When CrB-type ScSi is calculated with RPA on RPBE's orbitals, for r2SCAN's lowest face, the γ_RPA is 1.43 J/m².
We ran r2SCAN on Mg2V2O7 in C2/c, #15 and found that its energy gain on self-trapping of an excess electron is 0.59 eV, its separation between the self-trapped electron level and the bottom of the conduction band is 1.39 eV and its energy level below the CBM of an electron self-trapped on V is 1.39 eV.
We ran r2SCAN on a (02-21)-oriented PdGe64 surface in R-3m, #166 and found that its surface formation energy is 1.1 J/m².
We ran HSE06+D3 on CuHg2AlSe4 in Pmn21, #31 and found that its average volume per atom is 24 Å^3/atom.
We ran r2SCAN on a (110)-oriented C11b Hf2Cu surface and found that its adsorption energy of intact H2O (r²SCAN) is -1.10 eV.
We ran r2SCAN on Sc2MgO in P63/mmc, #194 and found that its theoretical band-gap energy is 0.0 eV.
We ran r2SCAN on a (111)-oriented TiGa2Al surface in P4/mmm, #123 (remark: on (111), next to Ti) and found that its r2SCAN CH4(g) dissociative chemisorption barrier is 1.371 eV and its r²SCAN transition state energy for dissociative chemisorption of CH4 is 1.37 eV.
When a (100)-oriented SrCa3Ni4(SO4)8 surface in C2, #5 is calculated with r2SCAN, the surface formation energy is 0.6 J/m².
We ran optB86b-vdW on Na2HgTe2 in Ibam, #72 and found that its average volume per atom is 31 Å^3/atom.
When CaY2Te4 in P2/m, #10 is calculated with r2SCAN+rVV10, the E_f is -1.7 eV atom⁻¹.
We ran an optimally tuned hybrid (PBE-based) on LiBiS2 in R-3m, #166 and found that its tuned short-range Fock exchange fraction α is 21.0 % and its ⟨r²⟩ − ⟨r⟩² of the Wannier function used for tuning is 3.26 Å².
We ran HSE06 on SnS2 in P21/c and found that its theoretical minimum direct energy gap is 2.50 eV. As measured, SnS2 (CdI2 type, P-3m1) has a smallest direct gap of 2.88 eV (single crystal, forbidden direct transitions, optical absorption).
When CeCo4B in P6/mmm is calculated with r2SCAN, the E_f is -0.2 eV atom⁻¹.
We ran r2SCAN on a (312)-oriented Fe5Ni7 surface in C2/m, #12 and found that its r2SCAN-calculated carbon adsorption energy ΔE_C is 2.62 eV.
We ran r2SCAN+U on double perovskite Ba2NiMoO6 and found that its free energy of adsorption ΔG_ads of OH is 0.72 eV, its O₂ evolution overvoltage is 1.03 V, its free energy change from *OH to *O is 2.26 eV and its unsigned offset of the step free energy ΔG(OH → O) from 1.6 eV is 0.66 eV.
We ran r2SCAN on a (113)-oriented Lu2IrGa8 surface in P4/mmm, #123 and found that its E_vac − E_F is 4.3 eV.
We ran r2SCAN, at 300 K with vibrations on LuTiTaO6 in Pna21, #33 and found that its V(300 K) from r2SCAN with phonon contributions is 11.54 Å^3/atom.
When a (112)-oriented Sc4Zr3O12 surface in P-1, #2 is calculated with band alignment in G0W0 (on r2SCAN's bands), the ionisation potential of the most stable crystal face from one-shot GW is 8.08 eV and the EA (G0W0, most stable surface) is 1.65 eV.
When a (10-13)-oriented Tm3N2 surface in P-3m1, #164 is calculated with r2SCAN+rVV10, the E_vac − E_F is 2.8 eV.
When BaAu3Ga2 in Pnma, #62 is calculated with r2SCAN, the G-modulus is 22 GPa and the Young's modulus E is 61 GPa.
When Te2SeO7 in Pmn21, #31 is calculated with HSE06+D3, the E_f is -0.8 eV atom⁻¹.
We ran HSE06 on Cu4HfTe4 in P-43m and found that its theoretical minimum direct energy gap is 2.31 eV and its theoretical E_g (with SOC) is 2.06 eV.
When beta-TeO3 is calculated with HSE06, the theoretical band-gap energy is 3.1 eV. In experiments on it, the band gap is 3.25 eV (VF3-type rhombohedral (phase I, beta-TeO3), powder).
We ran HSE06 on Sr2Pb3O8 in C2/m, #12 and found that its theoretical band-gap energy is 2.5 eV.
When a (01-15)-oriented MgHgTe2 surface in R3m, #160 is calculated with r2SCAN+rVV10 (remark: may be polar), the surface formation energy is 0.4 J/m².
We ran HSE06 on Lu2Zr2O7 in C2/m and found that its theoretical minimum direct energy gap is 5.94 eV.
We ran r2SCAN on Hf5Si3 in P63/mcm, #193 and found that its density is 11.06 g/cm³, its decomposition energy (negative if stable) is 38 meV atom⁻¹, its atomisation energy per atom is 6.51 eV atom⁻¹ and its DOS at E_F is 0.36 per eV per atom. Experimentally, it has a density of 10.8 g/cm³ (D8_8 hexagonal, calculated from lattice constants).
We ran r2SCAN+rVV10 on a (331)-oriented TiB12 surface in Fm-3m, #225 and found that its E_vac − E_F is 4.5 eV.
We ran r2SCAN on Ba4Nb2O9 in P321, #150 and found that its density is 5.63 g/cm³, its decomposition energy (negative if stable) is -29 meV atom⁻¹ and its atomisation energy per atom is 6.26 eV atom⁻¹.
When NbNi2B2 in I4/mmm, #139 is calculated with r2SCAN, the average volume per atom is 10 Å^3/atom.
When a substitutional manganese impurity at the bismuth site (MnBi) in Bi2O2(SO4) in C2/c, #15 is calculated with r2SCAN, against HSE06's band edges, the donor level below the CBM is 3.22 eV, the acceptor ionisation energy (E_A − E_V) is 1.81 eV and the depth of the defect's deepest level from the nearer band edge is 1.81 eV.
We ran r2SCAN on Bi2Sn3Se6 in R-3m, #166 and found that its net magnetic moment μ is 0.0 μB/atom.